First-principles data

Crystal, Symmetry, Theory, Remark, Average volume per atom [Å3/atom], measured
Ta16AgAu intermetallic, C2/m, GGA-PBEsol, -, 17.6, -
TaV5Ni2 intermetallic, P-4m2, PET-OMat-S (machine-learned potential), -, 13.3, -
MgCo3Al2, P4/mmm, GGA-PBEsol, -, 11.9, -
niobium titanium carbide NbTi2C3, P-3m1, PET-OMAD-S (machine-learned potential), -, 10.3, -
Ca3Nb3Ir6Al2Zn, F222, GGA-PBEsol, -, 18.9, -
Ti4CuGa5, P4/m, r2SCAN+D3(BJ)-ATM, -, 14.9, -
LaIrIn4, Pmma, GGA-PBEsol, -, 23.0, -
Sr2Rh, Fm-3m, SevenNet-l3i5 (machine-learned potential), -, 33.2, -
MgTe, Cmc21, LAK, -, 34.7, MgTe (P63mc): volume = 33.00 Å³/atom (diffraction)
Ba3NiRu2Ir3Sb2As4, P1, GGA-PBEsol, -, 21.7, -
cesium silver ruthenium chloride CsAgRuCl6, P312, GGA-PBEsol, -, 31.1, -
yttrium niobium silicide YNbSi, I4/mmm, GGA-PBEsol, -, 20.0, -
Ta5VCo10, Immm, r²SCAN, doubtful: it relaxed to a cell whose proportions differ from the given one's by over 8%, 13.0, -
InBP2, P3m1, GGA-PBEsol, -, 17.7, -
Sc4BBi2, I4/mmm, r2SCAN+SOC, -, 22.9, -
Ta2NbP3, R32, r²SCAN, -, 15.9, -
CsRb2Ag3As2, R-3m, HSE06, -, 31.9, -
Ta4GaTe4S4, F-43m, HSE06, -, 24.6, -
AlIn5Ga2Te2Se6, Pm, rev-vdW-DF2, -, 29.4, -
Tl2MnBr4Cl2, I4/mmm, GGA-PBEsol, -, 26.8, -
cesium cadmium arsenide CsCdAs, P4/nmm, PET-OMAD-S (machine-learned potential), -, 30.5, -
IrRhNi2Al4 intermetallic, R-3m, MACE-MPA-0 (machine-learned potential), -, 13.0, -
HfNb5B4, P4/m, GGA-PBEsol, -, 12.7, -
Sb2TeSeBr2, Pm, SCAN+rVV10, -, 31.6, -
Ag2Zn3Ga2 intermetallic, C2/m, GGA-PBEsol, doubtful: it relaxed to a cell whose proportions differ from the given one's by over 8%, 15.7, -
yttrium gallium tin germanide Y2GaSnGe, Cm, GGA-PBEsol, -, 22.8, -
Mo2SeS3, Pm, LDA, -, 17.5, -
Rh3Co7 intermetallic, Amm2, GGA-PBEsol, -, 11.5, -
Zr4SeS3, C2, GGA-PBEsol, -, 17.8, -
LiSr4Ta3O12, Im-3m, HSE06, -, 13.0, -
orthorhombic perovskite SrMoO3, Imma, GGA-PBEsol, -, 12.3, -
Rb2SbF5, Cmcm, HSE06, -, 20.1, -